Calculated properties

Task: estimate the AM05 result for ZrPdZn2 (Imm2).
Answer: density of states within about 0.4 eV of the Fermi level 0.440 states/eV per atom

Q: What does optB86b-vdW+SOC give for MoBiSr4H4 (Cmmm)?
A: The density of states within about 0.4 eV of the Fermi level is 0.351 states/eV per atom, the largest spin moment on one atom is 3.680 μB and the largest orbital moment on one atom, in size is 0.026 μB.

Task: estimate the DFT (LDA) result for Sn2Ta2S7Se (P3m1) (+1.5% uniaxial deformation along [11-20], cell otherwise fixed).
Answer: density of states within about 0.4 eV of the Fermi level 0.329 states/eV per atom

Task: estimate the DFT-r2SCAN result for AgCoBa2C (P4/mmm).
Answer: density of states within about 0.4 eV of the Fermi level 0.606 states/eV per atom and highest zone-centre vibration of the computed cell 752.6 cm⁻¹

Task: estimate the DFT-PBEsol result for NbMo4 (Fmmm) (remark: doubtful: it relaxed to a cell whose proportions differ from the given one's by over 8%).
Answer: density of states within about 0.4 eV of the Fermi level 0.547 states/eV per atom and highest zone-centre vibration of the computed cell 268.4 cm⁻¹

Q: What does DFT-PBEsol give for Y2O (Fddd)?
A: The density of states within about 0.4 eV of the Fermi level is 0.684 states/eV per atom and the highest zone-centre vibration of the computed cell is 353.9 cm⁻¹.

Task: estimate the vdW-DF3-opt2 result for indium phosphide (P63/mmc).
Answer: density of states within about 0.4 eV of the Fermi level 0.392 states/eV per atom

Q: What does DFT-HSE06 give for In2SbAlP3As (Pm)?
A: The density of states within about 0.4 eV of the Fermi level is 0.057 states/eV per atom and the highest zone-centre vibration of the computed cell is 442.4 cm⁻¹.

Task: estimate the DFT (LDA) result for Hf4GeC3 (Pm-3m).
Answer: density of states within about 0.4 eV of the Fermi level 0.165 states/eV per atom, shear modulus (Hill average) 145.4 GPa, Young's modulus (Hill average) 356.4 GPa, highest zone-centre vibration of the computed cell 457.8 cm⁻¹, energy of mixing from HfC and HfGe in the Fm-3m structure 400.2 meV/atom and Poisson's ratio (Hill average) 0.226

Q: What does PBEsol+SOC give for Al4PtCo3 (R3)?
A: The density of states within about 0.4 eV of the Fermi level is 0.807 states/eV per atom, the largest spin moment on one atom is 0.295 μB and the largest orbital moment on one atom, in size is 0.014 μB.

Task: estimate the OFR2 result for Ga4Mn (Im-3m) ((001)-plane biaxial strain: -1%).
Answer: density of states within about 0.4 eV of the Fermi level 0.303 states/eV per atom and largest spin moment on one atom 1.377 μB
As measured, unstrained Ga4Mn (cubic PtHg4 type, Im-3m) has an ordered moment of 0.8 μB (for Mn, 1.5 K, neutron powder diffraction).

Task: estimate the DFT-r2SCAN result for Ti5SiMo2Ru4 (I4/mmm).
Answer: density of states within about 0.4 eV of the Fermi level 0.628 states/eV per atom, highest zone-centre vibration of the computed cell 378.5 cm⁻¹ and energy of mixing from Ti3MoRu2 and Si3MoRu2 in the P4/mmm structure -41.33 meV/atom

Task: estimate the WC result for AlMoTi2C2 (P3m1).
Answer: density of states within about 0.4 eV of the Fermi level 0.383 states/eV per atom

Task: estimate the DFT-PBEsol result for LuGeS (P4/nmm).
Answer: density of states within about 0.4 eV of the Fermi level 0.315 states/eV per atom

Q: What does DFT-r2SCAN give for Ru9MoNb2 (P-3m1)?
A: The density of states within about 0.4 eV of the Fermi level is 1.012 states/eV per atom.

Task: estimate the DFT-HSE06 result for Rh5Zr (P2/m).
Answer: density of states within about 0.4 eV of the Fermi level 0.711 states/eV per atom

Task: estimate the rVV10 result for TaNbPt2S6Se2 (Cm) (-4.5% biaxial strain in the (001) plane, other dimensions held).
Answer: density of states within about 0.4 eV of the Fermi level 0.368 states/eV per atom, energy relative to the unstrained cell 37.31 meV/atom and mean in-plane stress, positive in tension -7.396 GPa

Q: What does r2SCAN+rVV10 give for TaIr2 (P2/m)?
A: The density of states within about 0.4 eV of the Fermi level is 0.455 states/eV per atom.

Q: What does rVV10 give for V3ZrS5Te3 (P3m1)?
A: The density of states within about 0.4 eV of the Fermi level is 0.742 states/eV per atom, the spin polarisation near the Fermi level is 62.38 % and the largest spin moment on one atom is 1.239 μB.

Task: estimate the BEEF-vdW result for InAg2 (Cmcm).
Answer: density of states within about 0.4 eV of the Fermi level 0.306 states/eV per atom

Q: What does rev-vdW-DF2 give for HfZrTi2Ta4Ge4 (Amm2) (at 4 GPa)?
A: The density of states within about 0.4 eV of the Fermi level is 0.548 states/eV per atom.

Task: estimate the r2SCAN+rVV10 result for Ti4HfS4Se6 (P3m1) (-1.2% uniaxial deformation along [1-100]).
Answer: density of states within about 0.4 eV of the Fermi level 0.283 states/eV per atom

Q: What does DFT (LDA) give for CaF2-type nickel disilicide?
A: The density of states within about 0.4 eV of the Fermi level is 0.273 states/eV per atom.

Task: estimate the DFT-r2SCAN result for Sn8Cu2NiIn (I4/mmm).
Answer: density of states within about 0.4 eV of the Fermi level 0.453 states/eV per atom

Q: What does DFT-r2SCAN give for FrPdO2 (Cmcm)?
A: The density of states within about 0.4 eV of the Fermi level is 0.667 states/eV per atom and the highest zone-centre vibration of the computed cell is 611.2 cm⁻¹.

Q: What does DFT (LDA) give for SnGeSi4 (P3m1) (+1.6% uniaxial deformation along [0001], cell otherwise fixed)?
A: The density of states within about 0.4 eV of the Fermi level is 0.091 states/eV per atom, the energy relative to the unstrained cell is 2.939 meV/atom and the uniaxial stress, positive in tension is 2.644 GPa.

Task: estimate the optPBE-vdW result for HfTiNb2Se8 (C2/m).
Answer: density of states within about 0.4 eV of the Fermi level 0.527 states/eV per atom

Task: estimate the vdW-DF3-opt2 result for RuNiSrSi2 (F222).
Answer: density of states within about 0.4 eV of the Fermi level 0.450 states/eV per atom

Task: estimate the MN15-L result for Hf3TiSe5Te3 (P3m1).
Answer: density of states within about 0.4 eV of the Fermi level 0.258 states/eV per atom

Task: estimate the DFT-HSE06 result for Al3PtTa2 (P63/mmc).
Answer: density of states within about 0.4 eV of the Fermi level 0.293 states/eV per atom, shear modulus (Hill average) 119.7 GPa, Young's modulus (Hill average) 297.4 GPa, elastic constant C11 339.8 GPa, elastic constant C12 99.62 GPa and elastic constant C13 119.7 GPa

Task: estimate the DFT-r2SCAN result for anti-CdCl2-type diyttrium carbide.
Answer: density of states within about 0.4 eV of the Fermi level 0.689 states/eV per atom

Q: What does DFT-PBEsol give for rock-salt titanium carbide?
A: The density of states within about 0.4 eV of the Fermi level is 0.160 states/eV per atom, the shear modulus (Hill average) is 190.3 GPa, the Young's modulus (Hill average) is 461.3 GPa, the elastic constant C11 is 551.9 GPa, the elastic constant C12 is 124.1 GPa and the elastic constant C44 is 176.1 GPa.
In experiments on it, the shear modulus is 186 GPa (face centered cubic), the Young's modulus is 450 GPa (refractory fibre), the C11 is 500 GPa, the C12 is 110 GPa (single crystal) and the C44 is 178 GPa (halite, single crystal).